formula, symmetry, functional, result, lab value
Cs2PbI3Cl, Immm, r2SCAN+rVV10, electric field gradient (EFG) V_zz at chlorine nuclei 8.92 ×10²¹ V/m²; asymmetry parameter η of the Cl EFG tensor 0.18; modulus of the chlorine nuclear quadrupole coupling e²Qq/h 17.6 MHz; Cl NQR frequency ν_NQR (highest line) 8.86 MHz, -
CaCu8Zn4, "I4/mmm, no. 139", r2SCAN meta-GGA, electric field gradient (EFG) V_zz at calcium nuclei 0.63 ×10²¹ V/m²; asymmetry parameter η of the Ca EFG tensor 0.00; modulus of the calcium nuclear quadrupole coupling e²Qq/h 0.622 MHz; Ca NQR frequency ν_NQR (highest line) 0.133 MHz; electric field gradient (EFG) V_zz at zinc nuclei -3.06 ×10²¹ V/m²; asymmetry parameter η of the Zn EFG tensor 0.94, -
BaSrSiS4, "P21/m, no. 11", r2SCAN+rVV10, electric field gradient (EFG) V_zz at barium nuclei 4.44 ×10²¹ V/m²; asymmetry parameter η of the Ba EFG tensor 0.54; modulus of the barium nuclear quadrupole coupling e²Qq/h 25.3 MHz; Ba NQR frequency ν_NQR (highest line) 13.3 MHz; electric field gradient (EFG) V_zz at strontium nuclei -4.16 ×10²¹ V/m²; asymmetry parameter η of the Sr EFG tensor 0.61, -
Nb3Mo3SnSi, "R3, no. 146", r2SCAN meta-GGA, electric field gradient (EFG) V_zz at niobium nuclei 4.38 ×10²¹ V/m²; asymmetry parameter η of the Nb EFG tensor 0.13; modulus of the niobium nuclear quadrupole coupling e²Qq/h 33.9 MHz; Nb NQR frequency ν_NQR (highest line) 5.64 MHz; electric field gradient (EFG) V_zz at molybdenum nuclei 7.32 ×10²¹ V/m²; asymmetry parameter η of the Mo EFG tensor 0.02, -
RbMnZnH6, P-6m2, r2SCAN meta-GGA, electric field gradient (EFG) V_zz at hydrogen nuclei 0.82 ×10²¹ V/m²; asymmetry parameter η of the H EFG tensor 0.32; modulus of the hydrogen nuclear quadrupole coupling e²Qq/h 0.057 MHz; H NQR frequency ν_NQR (highest line) 0.047 MHz, -
Zr6ZnC4, Cmcm, r2SCAN meta-GGA, electric field gradient (EFG) V_zz at zinc nuclei -1.86 ×10²¹ V/m²; asymmetry parameter η of the Zn EFG tensor 0.88; modulus of the zinc nuclear quadrupole coupling e²Qq/h 5.49 MHz; Zn NQR frequency ν_NQR (highest line) 1.48 MHz, -
CaCuSi, "P-6m2, no. 187", r2SCAN meta-GGA, electric field gradient (EFG) V_zz at calcium nuclei -1.43 ×10²¹ V/m²; asymmetry parameter η of the Ca EFG tensor 0.00; modulus of the calcium nuclear quadrupole coupling e²Qq/h 1.41 MHz; Ca NQR frequency ν_NQR (highest line) 0.303 MHz; electric field gradient (EFG) V_zz at copper nuclei 5.76 ×10²¹ V/m²; asymmetry parameter η of the Cu EFG tensor 0.00, -
C15H10BrClO3, P-1, r2SCAN+rVV10, electric field gradient (EFG) V_zz at bromine nuclei 73.4 ×10²¹ V/m²; asymmetry parameter η of the Br EFG tensor 0.09; modulus of the bromine nuclear quadrupole coupling e²Qq/h 548 MHz; Br NQR frequency ν_NQR (highest line) 274 MHz; electric field gradient (EFG) V_zz at chlorine nuclei 34.6 ×10²¹ V/m²; asymmetry parameter η of the Cl EFG tensor 0.15, -
LaMgPd2In4, Amm2, r2SCAN meta-GGA, electric field gradient (EFG) V_zz at lanthanum nuclei 8.05 ×10²¹ V/m²; asymmetry parameter η of the La EFG tensor 0.19; modulus of the lanthanum nuclear quadrupole coupling e²Qq/h 40.1 MHz; La NQR frequency ν_NQR (highest line) 8.57 MHz; electric field gradient (EFG) V_zz at magnesium nuclei -1.27 ×10²¹ V/m²; asymmetry parameter η of the Mg EFG tensor 0.64, -
Sr4RhPd, C2/c, r2SCAN meta-GGA, electric field gradient (EFG) V_zz at rhodium nuclei -6.05 ×10²¹ V/m²; asymmetry parameter η of the Rh EFG tensor 0.74; electric field gradient (EFG) V_zz at palladium nuclei 4.26 ×10²¹ V/m²; asymmetry parameter η of the Pd EFG tensor 0.24; modulus of the palladium nuclear quadrupole coupling e²Qq/h 67.9 MHz; Pd NQR frequency ν_NQR (highest line) 20.2 MHz, -
Ti4MoC4N, "R-3m, no. 166", r2SCAN meta-GGA, electric field gradient (EFG) V_zz at molybdenum nuclei -4.48 ×10²¹ V/m²; asymmetry parameter η of the Mo EFG tensor 0.00; modulus of the molybdenum nuclear quadrupole coupling e²Qq/h 2.38 MHz; Mo NQR frequency ν_NQR (highest line) 0.715 MHz; electric field gradient (EFG) V_zz at nitrogen nuclei -0.35 ×10²¹ V/m²; asymmetry parameter η of the N EFG tensor 0.00, -
Gd, "Cmme, no. 67", r2SCAN meta-GGA, electric field gradient (EFG) V_zz at gadolinium nuclei 5.49 ×10²¹ V/m²; asymmetry parameter η of the Gd EFG tensor 0.83; modulus of the gadolinium nuclear quadrupole coupling e²Qq/h 169 MHz; Gd NQR frequency ν_NQR (highest line) 93.5 MHz, "Gd (P63/mmc): quadrupole coupling = 108 MHz (for Gd, for ¹⁵⁵Gd, at 4.2 K, by Mössbauer spectroscopy, on a polycrystal)"
RhSbSe, "P213, no. 198", r2SCAN meta-GGA, electric field gradient (EFG) V_zz at rhodium nuclei -3.87 ×10²¹ V/m²; asymmetry parameter η of the Rh EFG tensor 0.00; electric field gradient (EFG) V_zz at antimony nuclei 37.3 ×10²¹ V/m²; asymmetry parameter η of the Sb EFG tensor 0.00; modulus of the antimony nuclear quadrupole coupling e²Qq/h 490 MHz; Sb NQR frequency ν_NQR (highest line) 147 MHz, -
C16H13CuIN2P, "P-1, no. 2", r2SCAN+rVV10, electric field gradient (EFG) V_zz at copper nuclei 3.35 ×10²¹ V/m²; asymmetry parameter η of the Cu EFG tensor 0.58; modulus of the copper nuclear quadrupole coupling e²Qq/h 17.8 MHz; Cu NQR frequency ν_NQR (highest line) 9.39 MHz; electric field gradient (EFG) V_zz at phosphorus nuclei -9.72 ×10²¹ V/m²; asymmetry parameter η of the P EFG tensor 0.08, -
La3CoInS7, "P63, no. 173", r2SCAN meta-GGA, electric field gradient (EFG) V_zz at lanthanum nuclei -10.3 ×10²¹ V/m²; asymmetry parameter η of the La EFG tensor 0.82; modulus of the lanthanum nuclear quadrupole coupling e²Qq/h 51.2 MHz; La NQR frequency ν_NQR (highest line) 10.2 MHz; electric field gradient (EFG) V_zz at cobalt nuclei 10.3 ×10²¹ V/m²; asymmetry parameter η of the Co EFG tensor 0.00, -
Tl2Cu3RuF12, "C2/m, no. 12", r2SCAN+U, electric field gradient (EFG) V_zz at thallium nuclei 3.39 ×10²¹ V/m²; asymmetry parameter η of the Tl EFG tensor 0.29; electric field gradient (EFG) V_zz at ruthenium nuclei 21.3 ×10²¹ V/m²; asymmetry parameter η of the Ru EFG tensor 0.94; modulus of the ruthenium nuclear quadrupole coupling e²Qq/h 237 MHz; Ru NQR frequency ν_NQR (highest line) 63.2 MHz, -
Be3Mn4Si3O12Te, "P-43n, no. 218", r2SCAN+U, electric field gradient (EFG) V_zz at beryllium nuclei 0.00 ×10²¹ V/m²; electric field gradient (EFG) V_zz at manganese nuclei 1.26 ×10²¹ V/m²; asymmetry parameter η of the Mn EFG tensor 0.01; modulus of the manganese nuclear quadrupole coupling e²Qq/h 10.1 MHz; Mn NQR frequency ν_NQR (highest line) 3.02 MHz; electric field gradient (EFG) V_zz at silicon nuclei 0.56 ×10²¹ V/m², -
Y2GaSe, "Cmcm, no. 63", r2SCAN meta-GGA, electric field gradient (EFG) V_zz at gallium nuclei -4.87 ×10²¹ V/m²; asymmetry parameter η of the Ga EFG tensor 0.50; modulus of the gallium nuclear quadrupole coupling e²Qq/h 20.1 MHz; Ga NQR frequency ν_NQR (highest line) 10.5 MHz; electric field gradient (EFG) V_zz at selenium nuclei -4.52 ×10²¹ V/m²; asymmetry parameter η of the Se EFG tensor 0.42, -
Na3FeSn3S8, R-3m, r2SCAN meta-GGA, electric field gradient (EFG) V_zz at tin nuclei 7.39 ×10²¹ V/m²; asymmetry parameter η of the Sn EFG tensor 0.35, -
Gd2Ti2O5Te2, "I4/mmm, no. 139", r2SCAN+rVV10, electric field gradient (EFG) V_zz at gadolinium nuclei 8.21 ×10²¹ V/m²; asymmetry parameter η of the Gd EFG tensor 0.00; modulus of the gadolinium nuclear quadrupole coupling e²Qq/h 252 MHz; Gd NQR frequency ν_NQR (highest line) 126 MHz; electric field gradient (EFG) V_zz at titanium nuclei 2.60 ×10²¹ V/m²; asymmetry parameter η of the Ti EFG tensor 0.00, -
MoCr4Ir, "F-43m, no. 216", r2SCAN meta-GGA, electric field gradient (EFG) V_zz at molybdenum nuclei -0.09 ×10²¹ V/m²; asymmetry parameter η of the Mo EFG tensor 0.00; modulus of the molybdenum nuclear quadrupole coupling e²Qq/h 0.047 MHz; Mo NQR frequency ν_NQR (highest line) 0.014 MHz; electric field gradient (EFG) V_zz at chromium nuclei -2.07 ×10²¹ V/m²; asymmetry parameter η of the Cr EFG tensor 0.08, -
NaSmTe2, "R-3m, no. 166", r2SCAN+rVV10, electric field gradient (EFG) V_zz at sodium nuclei -0.02 ×10²¹ V/m²; asymmetry parameter η of the Na EFG tensor 0.00; modulus of the sodium nuclear quadrupole coupling e²Qq/h 0.049 MHz; Na NQR frequency ν_NQR (highest line) 0.025 MHz; electric field gradient (EFG) V_zz at tellurium nuclei -0.26 ×10²¹ V/m²; asymmetry parameter η of the Te EFG tensor 0.00, -
Rb5AuO, "C2/c, no. 15", r2SCAN meta-GGA, electric field gradient (EFG) V_zz at oxygen nuclei -0.65 ×10²¹ V/m²; asymmetry parameter η of the O EFG tensor 0.97; modulus of the oxygen nuclear quadrupole coupling e²Qq/h 0.401 MHz; O NQR frequency ν_NQR (highest line) 0.107 MHz, -
HoPd2Si2, "I4/mmm, no. 139", r2SCAN meta-GGA, electric field gradient (EFG) V_zz at palladium nuclei 1.13 ×10²¹ V/m²; asymmetry parameter η of the Pd EFG tensor 0.00; modulus of the palladium nuclear quadrupole coupling e²Qq/h 18.0 MHz; Pd NQR frequency ν_NQR (highest line) 5.41 MHz; electric field gradient (EFG) V_zz at silicon nuclei 0.50 ×10²¹ V/m²; asymmetry parameter η of the Si EFG tensor 0.00, -
Cs4SrU3O12, Im-3m, r2SCAN meta-GGA, electric field gradient (EFG) V_zz at cesium nuclei 8.52 ×10²¹ V/m²; asymmetry parameter η of the Cs EFG tensor 0.00; modulus of the cesium nuclear quadrupole coupling e²Qq/h 0.707 MHz; Cs NQR frequency ν_NQR (highest line) 0.152 MHz; electric field gradient (EFG) V_zz at strontium nuclei 0.00 ×10²¹ V/m²; electric field gradient (EFG) V_zz at uranium nuclei 32.1 ×10²¹ V/m², -
RbCuBr2F, "P21/m, no. 11", r2SCAN+U+rVV10, electric field gradient (EFG) V_zz at rubidium nuclei 3.43 ×10²¹ V/m²; asymmetry parameter η of the Rb EFG tensor 0.08; modulus of the rubidium nuclear quadrupole coupling e²Qq/h 11.1 MHz; Rb NQR frequency ν_NQR (highest line) 5.54 MHz; electric field gradient (EFG) V_zz at copper nuclei 12.7 ×10²¹ V/m²; asymmetry parameter η of the Cu EFG tensor 0.52, -
kesterite Ag2ZnSiSe4, -, r2SCAN meta-GGA, electric field gradient (EFG) V_zz at selenium nuclei 23.9 ×10²¹ V/m²; asymmetry parameter η of the Se EFG tensor 0.42, -
BaCaNiF6, P-31c, r2SCAN+U, electric field gradient (EFG) V_zz at barium nuclei -4.72 ×10²¹ V/m²; asymmetry parameter η of the Ba EFG tensor 0.00; modulus of the barium nuclear quadrupole coupling e²Qq/h 26.9 MHz; Ba NQR frequency ν_NQR (highest line) 13.5 MHz; electric field gradient (EFG) V_zz at calcium nuclei 2.19 ×10²¹ V/m²; asymmetry parameter η of the Ca EFG tensor 0.00, -
Ba6BiS2I3, C2/m, r2SCAN+rVV10, electric field gradient (EFG) V_zz at bismuth nuclei 7.43 ×10²¹ V/m²; asymmetry parameter η of the Bi EFG tensor 0.05; modulus of the bismuth nuclear quadrupole coupling e²Qq/h 75.8 MHz; Bi NQR frequency ν_NQR (highest line) 12.6 MHz; electric field gradient (EFG) V_zz at sulfur nuclei 0.92 ×10²¹ V/m²; asymmetry parameter η of the S EFG tensor 0.14, -
Cd2Os2O7, Fd-3m, r2SCAN meta-GGA, electric field gradient (EFG) V_zz at cadmium nuclei -17.4 ×10²¹ V/m²; asymmetry parameter η of the Cd EFG tensor 0.04, -
PdF2-type CoF2, -, r2SCAN+U, electric field gradient (EFG) V_zz at cobalt nuclei 8.51 ×10²¹ V/m²; asymmetry parameter η of the Co EFG tensor 0.04; modulus of the cobalt nuclear quadrupole coupling e²Qq/h 86.4 MHz; Co NQR frequency ν_NQR (highest line) 18.5 MHz; electric field gradient (EFG) V_zz at fluorine nuclei -8.02 ×10²¹ V/m²; asymmetry parameter η of the F EFG tensor 0.02, -
Sm8CoGa3, "P63mc, no. 186", r2SCAN meta-GGA, electric field gradient (EFG) V_zz at cobalt nuclei 1.80 ×10²¹ V/m²; asymmetry parameter η of the Co EFG tensor 0.00; modulus of the cobalt nuclear quadrupole coupling e²Qq/h 18.3 MHz; Co NQR frequency ν_NQR (highest line) 3.93 MHz; electric field gradient (EFG) V_zz at gallium nuclei 3.06 ×10²¹ V/m²; asymmetry parameter η of the Ga EFG tensor 0.88, -